Calculated properties

When Al7P4As3 (R3) is calculated with PBEsol, the elastic constant C33 is 155.2 GPa, the elastic constant C44 is 37.95 GPa, the highest zone-centre vibration of the computed cell is 425.3 cm⁻¹, the Poisson's ratio (Hill average) is 0.273, the Vickers hardness (empirical estimate) is 6.487 GPa and the longitudinal speed of sound in a polycrystal is 6.811 km/s.
When the (001) face of Ca3Y (P4/nmm) (21.5 Å thick film) is calculated with HSE06, the work function is 2.84 eV.
We ran r2SCAN on a substitutional Ta impurity at the Ca site (Ta_{Ca}) in triclinic CaGe2O5 (sublattice concentration 1/4) and found that its substitution energy is 5.08 eV.
When a substitutional Al impurity at the Co site (Al_{Co}) in Mn2CoB2 (Cmmm) (sublattice concentration 1/6) is calculated with optPBE-vdW (remark: doubtful: it includes the strain energy of another functional's geometry), the substitution energy is -0.16 eV.
When a sheet of In2S3 (Cm) (2 layers) is calculated with r2SCAN+D3(BJ) (remark: doubtful), the hole mass (harmonic mean over directions) is 2.385 m_e.
When a neutral Sn antisite on the Ag site (Sn_{Ag}) (site 1 of 2) in Ag2SnSb (P2_1/m) (relative to the pure elements, supercell of 32 atoms) is calculated with OFR2 (remark: doubtful: it includes the strain energy of another functional's geometry), the defect formation energy is 0.26 eV.
When a substitutional Ca impurity at the In site (Ca_{In}) in D019 Ni3In (sublattice concentration 1/6) is calculated with PBEsol, the density of states within about 0.4 eV of the Fermi level is 1.163 states/eV per atom, the net spin moment of the cell is 3.457 μB and the largest spin moment on one atom is 0.216 μB.
We ran PBEsol on a neutral missing Cl atom (v_{Cl}) (site 2 of 2) in RbYIn2Cl6 (R3) (30 atoms per supercell) and found that its largest shift of a host atom is 2.078 Å.
When the (110) face of Zr5TaZn4 (P4/mmm) (9.4 Å thick film) is calculated with BEEF-vdW (remark: doubtful: it includes the strain energy of another functional's geometry), the surface energy is 1.74 J/m².
When a substitutional Hg impurity at the In site (Hg_{In}) (site 3 of 4) in In4Sn3O12 (P1) (sublattice concentration 1/8) is calculated with rev-vdW-DF2 (remark: doubtful: it includes the strain energy of another functional's geometry), the substitution energy is 4.50 eV.
When Bi substituting for Sb (4-fold site) in BaPdAgSb2 (Cmme) (1 in 12) is calculated with r2SCAN, the substitution energy is 0.35 eV.
When a neutral Ge vacancy in Sc4GeAsTe2 (P2/m) (32-atom cell, from the pure elements) is calculated with PBEsol, the defect formation energy is 2.75 eV.
When a neutral Ni vacancy (next to 2 Fe, 2 Mn and 8 Ni) in Mn2FePt2Ni7 (Cmmm) (24-atom cell) is calculated with r2SCAN, the density of states within about 0.4 eV of the Fermi level is 0.602 states/eV per atom, the spin polarisation near the Fermi level is -39.35 %, the net spin moment of the cell is 31.57 μB and the largest spin moment on one atom is 3.865 μB.
We ran HSE06 on B4PAsSb2 (Pmm2) and found that its calculated widest gap near the Fermi level is 0.938 eV and its calculated gap between filled and empty levels is 0.938 eV.
When a substitutional Mn impurity at the Sc site (Mn_{Sc}) in ScAlO3 perovskite (Pnma) (sublattice concentration 1/8) is calculated with PBEsol+U, the calculated widest gap near the Fermi level is 2.776 eV and the calculated gap between filled and empty levels is 1.207 eV.
We ran r2SCAN on the (110) surface of Co4AgAl5 (P4/mmm) (4.0 Å film) and found that its mean distance to the nearest neighbour is 2.464 Å, its distance between the film's outermost nuclei is 2.111 Å and its shortest distance between two atoms is 2.398 Å.
We ran BEEF-vdW on a substitutional Ba impurity at the La site (Ba_{La}) in LaAu3As2 (P-1) (sublattice concentration 1/4) (remark: doubtful: it includes the strain energy of another functional's geometry) and found that its substitution energy is 0.56 eV.
We ran PBEsol on W substituting for Sc in ScVFe4 (F-43m) (1 in 4) (remark: doubtful) and found that its substitution energy is 0.70 eV.
We ran HSEsol on a neutral Sn antisite on the Au site (Sn_{Au}) (next to 1 Au, 1 In and 6 Sn) in PdAu3In3Sn3 (P3m1) (30 atoms per supercell) (remark: doubtful) and found that its density of states within about 0.4 eV of the Fermi level is 0.331 states/eV per atom.
We ran LDA on an atomically thin sheet of OsTlOCl4 and found that its work function is 6.59 eV.
When BaCaCuAl (R3m) is calculated with HISS, the density of states within about 0.4 eV of the Fermi level is 0.719 states/eV per atom.
We ran r2SCAN+D3(BJ)-ATM on a substitutional Sc impurity at the Ti site (Sc_{Ti}) (site 2 of 2) in La4Ti3O12 (R-3) (sublattice concentration 1/6) and found that its calculated widest gap near the Fermi level is 3.308 eV and its calculated gap between filled and empty levels is 0.000 eV. Measurements on undoped La4Ti3O12 (R-3) find a band gap of 3.95 eV (powder, diffuse reflectance onset).
We ran r2SCAN on a substitutional Na impurity at the Zn site (Na_{Zn}) in chalcopyrite ZnSnAs2 (sublattice concentration 1/8) (remark: doubtful) and found that its net spin moment of the cell is 0.185 μB and its largest spin moment on one atom is 0.021 μB.
We ran r2SCAN on a film, in (101) orientation, of PtGaSi (roughly 10 angstroms thick, using the ordered phase's crystallographic axes) (remark: doubtful) and found that its density of states within about 0.2 eV of the Fermi level is 0.448 states/eV per atom.
We ran HSE06 on a neutral missing C atom (v_{C}) (site 6 of 8) in W3Si5C8 (Pm) (64 atoms per supercell) and found that its density of states within about 0.4 eV of the Fermi level is 0.179 states/eV per atom.
When the (10-10) face of Hf3RhPd2Al3 (P-62m) (12.4 Å thick film) is calculated with PBEsol, the work function is 4.02 eV.
When the (311) surface of purple plague (AuAl2) (Fm-3m) (12.7 Å film) is calculated with vdW-DF2, the density of states within about 0.2 eV of the Fermi level is 0.451 states/eV per atom.
We ran PBEsol on Ba2CaPbTi4O12 (Fmm2) and found that its energy of formation is -3.00 eV per atom.
When the (001) face of Co5Se8 (F-43m) (14.5 Å thick film) is calculated with HSE06, the density of states within about 0.2 eV of the Fermi level is 0.232 states/eV per atom.
When a neutral Cd antisite on the Hg site (Cd_{Hg}) in Cd2HgSeTe2 (Cm) (36 atoms per supercell) is calculated with PBEsol+D3, the calculated gap between filled and empty levels is 0.138 eV.
When ordered Cd0.25Hg0.5Zn0.25S (I-42m) is calculated with Stillinger-Weber (force field), the elastic constant C44 is 32.01 GPa, the Poisson's ratio (Hill average) is 0.324, the longitudinal speed of sound in a polycrystal is 4.063 km/s, the transverse speed of sound in a polycrystal is 2.075 km/s and the elastic Debye temperature is 241.0 K.
When the (010) face of Mg2CuNiGe2 (Ibam) (12.3 Å thick film) is calculated with OFR2 (remark: doubtful: it includes the strain energy of another functional's geometry), the surface energy is 0.94 J/m².